According to DFT-PBEsol, the neutral point defect Va$_{Ni}$ (site 2 of 3) in Ni$_3$Co$_5$Ir$_2$ (#8) (supercell of 30 atoms) has an average DOS within approximately ±0.4 eV of the Fermi level of 1.259 states/eV per atom, a spin polarization near the Fermi level of -27.37 %, a total spin moment per cell of 30.66 Bohr magnetons and a maximum site-projected spin moment of 1.759 Bohr magnetons.
According to DFT (LDA), Ag substituting for Al in ScAlO3 perovskite (Pnma) (1 in 8) has a theoretical widest band gap in the vicinity of the Fermi level of 2.862 eV and a theoretical HOMO-LUMO energy gap ΔE$_{HL}$ of 0.333 eV.
According to HSE12s, Ta$_4$C$_2$SbAs (#187) has an average DOS within approximately ±0.2 eV of the Fermi level of 0.374 states/eV per atom.
At the DFT-PBEsol level, Ag$_5$In$_3$ (#38) shows a ΔE$_f$ of 0.0 eV per atom.
At the DFT-HSE06 level, Li2O (Pnma) shows a theoretical widest band gap in the vicinity of the Fermi level of 7.485 eV and a theoretical HOMO-LUMO energy gap ΔE$_{HL}$ of 7.485 eV. Experiment gives Li2O (Fm-3m) a band gap of 8.0 eV.
At the PET-OMAD-S+D3(BJ) (machine-learned potential) level, AlGa$_2$B$_2$P$_5$ (#8) (remark: without LO-TO splitting) shows a highest Γ-point phonon frequency of 719 cm⁻¹.
At the DFT-PBEsol level, Se substituting for O in cubic ReO3 (Pm-3m) (1 in 24) shows an average DOS within approximately ±0.4 eV of the Fermi level of 0.277 states/eV per atom.
At the HSE12 level, the (010) surface of SrBiO2Br (P21/m) (8.5 Å film) shows an IP of 6.6 eV.